| formula | symmetry | method | computed band gap [eV] | measured |
|---|---|---|---|---|
| W4Ag | I4/m, tetragonal | r²SCAN | 0.00 | - |
| stishovite (SiO2) | P42/mnm | DD-PBE0 | 9.22 | optical gap 8.75 eV (single crystal, 290 K, optical absorption threshold) |